Calculated properties

At the PBEsol level, SnSi3O8 [C2/m] (Cm order) shows a heat of formation of -2.4 eV atom⁻¹. At the PBEsol level, simple cubic Bi shows a B0 of 54 GPa. In the lab, Bi (R-3m) shows a bulk modulus of 34.23 GPa (single crystal, 4.2 K, from ultrasonic pulse-echo elastic constants). According to PBE, D022 Al3Ta [I4/mmm] has an average DOS within approximately ±0.2 eV of the Fermi level of 0.165 states/eV per atom and an avg. Fermi velocity vF of 3.452 10⁵ m/s. At the PBE level, Al2Ga3ScN6 [P3m1] shows a theoretical minimum direct energy gap of 2.435 eV. At the PBE+U level, FeMo2LuO8 [P1] shows a lattice parameter a of 5.142 Å, a b lattice parameter of 5.789 Å and a c of 9.842 Å. According to PBE, ordered InSb0.6As0.4 [I-4m2] has an atomic volume of 34 Å³ per atom. According to PBE, a two-dimensional crystal of HfTe2 (remark: doubtful) has a lowest optical-branch frequency at the BZ center (negative for an imaginary mode) of 93.74 1/cm. According to PET-MAD-S 1.6 (machine-learned potential), Pb2Hf3Ca3C2 [P-4m2] has a heat of formation of -0.4 eV atom⁻¹. According to rev-vdW-DF2, Ge7SiC8 [P3m1] (-1.6% biaxial strain in the (0001) plane) has an average DOS within approximately ±0.4 eV of the Fermi level of 0.168 states/eV per atom, a total energy per atom referenced to zero strain of 7.486 meV per atom and a direction-averaged in-plane stress σip (positive for tension) of -5.882 GPa. According to rev-vdW-DF2, CsCl-type LaCd has an atomic volume of 30 Å³ per atom. In experiments on it, the volume is 29.89 Å³/atom (diffraction). At the HSE06@PBE level, scheelite-type NaO4I ((001)-plane biaxial strain: -1.5%) shows a theoretical minimum direct energy gap of 3.943 eV. At the PBEsol level, LiNbF3 [P63/mmc] shows a heat of formation of -2.0 eV atom⁻¹. According to PBEsol, SnMg4SiO8 [F-43m] ((001)-plane biaxial strain: -0.8%) has an atomic volume of 10 Å³ per atom. At the PBE level, Al4CuRu [I422] shows a heat of formation of -0.3 eV atom⁻¹. According to r2SCAN, Ni2LaGe2 [I4/mmm] (under 8 GPa) has an average DOS within approximately ±0.2 eV of the Fermi level of 0.686 states/eV per atom. According to PBE, Mg2Ca [P63/mmc] has a heat of formation of -0.1 eV atom⁻¹. When it is measured, the formation enthalpy is -9.7 kcal/mol (298 K). At the PBEsol level, a two-dimensional crystal of ordered Mo0.25W0.75Se2 (biaxially strained in plane by +1%) shows an EA of 3.7 eV. According to SevenNet-l3i5 (machine-learned potential), CaAl2ZrO6 [R32] (remark: without LO-TO splitting) has an ω_max(Γ) of 747 1/cm. According to PBE, CuCaF3 [P2/m] has a CBM effective mass of 1.00 m0. At the PBEsol level, chalcopyrite GaCuSe2 (uniaxially strained by +0.5% along [001]) (remark: doubtful: the gap is so narrow that the bands may be crossed or inverted) shows a theoretical minimum direct energy gap of 0.122 eV. In the lab, unstrained GaCuSe2 (chalcopyrite, I-42d) shows a band gap of 1.7 eV (direct). At the PBE level, NbLiO3 [C2/m] (+1% biaxial strain parallel to (001), zero out-of-plane strain) (remark: doubtful) shows a CBM effective mass of 2.90 m0. According to PBE+D3(BJ), P2Se3 [P21/c] (uniaxially strained by -1.2% along [100]) has a first-shell P bond distance (max.) of 2.349 Å and an average strain perpendicular to the loading direction of 0.122 %. At the PET-MAD-S 1.6 (machine-learned potential) level, Hg3Cd4SeTe6 [R3m] shows a B0 of 39 GPa. At the MS2 level, Al2Ni [Fm-3m] shows an atomic volume of 15 Å³ per atom. At the PBE level, NiCdIn8 [C222] shows an average DOS within approximately ±0.2 eV of the Fermi level of 0.434 states/eV per atom. At the SCAN level, ordered AlSb0.25As0.75 [P-43m] (+3% axial strain along [001] at fixed cross-section) shows a CBM effective mass of 0.14 m0. At the PBE level, ordered Hf0.5Ti0.5O2 [P21212] (-3% biaxial strain parallel to (001), zero out-of-plane strain) (remark: doubtful) shows a CBM effective mass of 4.75 m0. According to PBEsol, Sn3GeSi2N8 [Pm] ((010)-plane biaxial strain: +1.5%) has a first-shell N bond distance (max.) of 2.049 Å and a strain along the (010) plane normal of -0.615 %. According to GW (G0W0 from PBE), RbCl [P63/mmc] has a theoretical Eg of 7.5 eV. When RbCl (Fm-3m) is measured, the band gap is 8.3 eV. At the LDA level, Ge2Si [Pmn21] shows a first-shell Ge bond distance (max.) of 2.435 Å. At the PBEsol level, Tl2Ga2SeTe3 [Fmm2] (+1% biaxial strain in the (100) plane) shows a first-shell Se bond distance (max.) of 2.455 Å and a strain along the (100) plane normal of -0.468 %. According to r2SCAN, Ge5Si7 [P3m1] has a B0 of 86 GPa.